First-principles data

Task: estimate the GGA-PBEsol result for Ti3Ta2NbC6 (space group P3m1) (+2.4% biaxial strain in the (0001) plane, other dimensions held).
Answer: density of states within about 0.4 eV of the Fermi level 0.304 states/eV per atom, energy relative to the unstrained cell 25.84 meV/atom and mean in-plane stress, positive in tension 15.62 GPa

In experiments on unstrained SiC (4H, P63mc), the electronic permittivity is 6.78 (along c).
Task: estimate the GGA-PBE result for 4H-silicon carbide (+1.5% biaxial strain in the (0001) plane).
Answer: lowest optical phonon at the zone centre (negative if imaginary) 190.8 cm⁻¹ and mean electronic relative permittivity 7.199

In experiments on unstrained CrF3 (rhombohedral VF3 type, R-3c), the ordered moment is 3 μB (for Cr, neutron diffraction).
Task: estimate the GGA-PBEsol result for CrF3 (chromium(III) fluoride) (space group R-3c) (+3.6% biaxial strain in the (0001) plane).
Answer: largest spin moment on one atom 2.375 μB, energy relative to the unstrained cell 4.532 meV/atom and mean in-plane stress, positive in tension 1.724 GPa

Task: estimate the PET-OMAD-S (machine-learned potential) result for HfZrCN (space group R3m).
Answer: volume 12.0 Å³ per atom

As measured, Si0.5Ge0.5 (alloy, amorphous) has an optical gap of 1.43 eV (film, hydrogenated a-Si,Ge:H, about 50 at.% Ge, magnetron sputtered, Tauc plot).
Q: What does WC give for zinc-blende Si0.5Ge0.5 (space group F-43m)?
A: The calculated band gap is 0.47 eV.

Experimentally, unstrained FeF2 (rutile, P42/mnm) has an ordered moment of 4.05 μB (powder, for Fe, neutron diffraction).
Q: What does HSE give for rutile iron(II) fluoride (space group P4_2/mnm) (-1% biaxial strain in the (001) plane)?
A: The calculated smallest direct gap is 3.938 eV and the largest spin moment on one atom is 3.724 μB.

Experiment gives TlGaTe2 (I4/mcm) a volume of 30.48 Å³/atom (diffraction).
Task: estimate the GGA-PBEsol result for TlGaTe2 (thallium gallium telluride) (space group P4/mmm).
Answer: volume 28.7 Å³ per atom

Task: estimate the PBE+D2 result for ordered InSe0.5S0.5 (space group P6_3mc).
Answer: calculated smallest direct gap 0.586 eV

Task: estimate the EAM (force field) result for Ni2Cu3Al (space group Pm).
Answer: shear modulus (Hill average) 32.12 GPa and Young's modulus (Hill average) 85.17 GPa

Q: What does GGA-PBEsol give for elpasolite Rb2KScF6 (space group Fm-3m)?
A: The mean electron effective mass is 0.52 electron masses.

Task: estimate the PET-OMat-S (machine-learned potential) result for RuCoAl2 (space group P4/mmm) (+2% uniaxial strain along [110], other dimensions held).
Answer: energy relative to the unstrained cell 4.651 meV/atom and uniaxial stress, positive in tension 5.722 GPa

Task: estimate the GGA-PBEsol result for Co3Ni2Si10 (space group R-3m) (-4.5% biaxial strain in the (11-20) plane, other dimensions held).
Answer: density of states within about 0.4 eV of the Fermi level 0.187 states/eV per atom